Crystal; Space group; Case; Functional; Remark; Theoretical band gap [eV]; experiment
V2GeO6; No. 12; -; HSE06 hybrid DFT; doubtful; 1.07; -
CuIn2PSe2; I-4m2; (100) surface, 6.2 Å film; HSE12; -; 0.28; -
Y-Co-Zn compound Y2CoZn; No. 225; (110) surface plane, 4.8 Å film; HSE06 hybrid DFT; -; 0.00; -
Pt3Si; Pnma; (100) surface, 8.3 Å film; r2SCAN+rVV10; -; 0.00; -
ZrV3C4; R-3m; (11-20) surface, 4.5 Å film; DFT-LDA; -; 0.00; -
half-Heusler HfRuSb; -; (110) surface plane, 13.2 Å film; r2SCAN+SOC; -; 0.00; -
zirconium rhodium arsenide (ZrRhAs); No. 216; -; r2SCAN+rVV10; -; 1.48; -
wurtzite CdO; No. 186; -; HSEsol; -; 0.98; CdO (Fm-3m): optical gap = 2.29 eV (polycrystal, direct, Burstein-shifted, electron concentration 0.9 to 1.6e20 cm-3, photocurrent quantum yield spectra)
gold tin antimonide (AuSn2Sb); No. 166; -; OFR2; -; 0.00; -
KYSiSe2S2; No. 4; -; evGW@r2SCAN; -; 4.52; -
indium aluminum phosphide (InAl3P4); No. 8; (010) surface plane, 5.9 Å film; DFT-LDA; -; 1.24; -
Ge2TeSe; No. 123; -; PBE0-1/3; -; 1.04; -
wolframite-type ScNbO4; No. 13; (010) surface plane, 17.0 Å film; r2SCAN meta-GGA; -; 4.07; bulk ScNbO4 (monoclinic wolframite-type, P2/c): band gap = 4.8 eV (powder, UV-vis diffuse reflectance)
V-W-Mo compound V6W5Mo; No. 71; (001) surface plane, 6.4 Å film; HSE06 hybrid DFT; -; 0.00; -
ScTeSe; Cmcm; (010) surface, 7.2 Å film; HSE06 hybrid DFT; -; 0.00; -
Ti3Ir2PdZnIn2; Amm2; -; HSE06 hybrid DFT; -; 0.00; -
Yb2OS2; No. 14; (010) surface plane, 6.7 Å film; r2SCAN meta-GGA; 4f levels left out; 2.77; -
Sc-Zr-Bi compound ScZrBi; No. 129; (100) surface plane, 10.6 Å film; DFT-LDA; -; 0.00; -
Ni-Ag-In compound Ni2AgIn; No. 164; -; r2SCAN meta-GGA; -; 0.00; -
tantalum nickel phosphide (TaNi4P2); No. 136; (001) surface plane, 5.2 Å film; PBEsol+DMFT; -; 0.00; -
wolframite-type FeMoO4; -; -; HSE06 hybrid DFT; doubtful; 0.35; -
ZrCu2Ga; Fm-3m; (110) surface, 8.7 Å film; HISS; -; 0.00; -
Nb-W-Mo compound Nb4W2Mo3; No. 164; (11-20) surface plane, 6.8 Å film; HSE06 hybrid DFT; -; 0.00; -
silver aluminum sulfide (AgAlS2); No. 33; (010) surface plane, 11.8 Å film; HISS; -; 3.78; AgAlS2 (I-42d): band gap = 3.19 eV (the energy of the direct band-edge exciton, at 300 K, by thermoreflectance spectroscopy, on a single crystal)
TiNi2Ga; P4/mmm; (110) surface, 8.5 Å film; HSE06 hybrid DFT; -; 0.00; -
titanium tin carbide (Ti3SnC); No. 127; (100) surface plane, 11.8 Å film; HSE06 hybrid DFT; -; 0.00; -
CoAl; P3m1; (11-20) surface, 4.0 Å film; HSE03; -; 0.00; bulk CoAl (Pm-3m): band gap = 0 eV (metallic, no gap)
NiAs-type CoSb; -; -; HSE06 hybrid DFT; -; 0.00; -
KAgF6; R-3m; (11-20) surface, 11.5 Å film; r2SCAN meta-GGA; -; 1.68; -
CaYTeSe; R3m; -; HSE06 hybrid DFT; -; 0.00; -
RbHS; No. 160; (11-20) surface plane, 15.5 Å film; HSE06 hybrid DFT; -; 3.93; -
DyCu2Si2; I4/mmm; -; HSE06 hybrid DFT; -; 0.00; -